First-principles data

When WSSe [No. 8] is calculated with rVV10, the calculated VBM–CBM gap is 0.9 eV. Experimentally, WSSe (P3m1) has an optical gap of 1.9 eV (film, 1 layer, 0 K, photoluminescence).
We ran PBEsol+DMFT on the Ti-Co-Cu-Ag compound Ti6Co4CuAg [No. 139] and found that its maximum PM-phase persistent d-shell moment is 0.462 μ_B, its largest unscreened (instantaneous) d-shell local moment is 1.672 μ_B and its quasiparticle mass enhancement 1/Z is 1.531.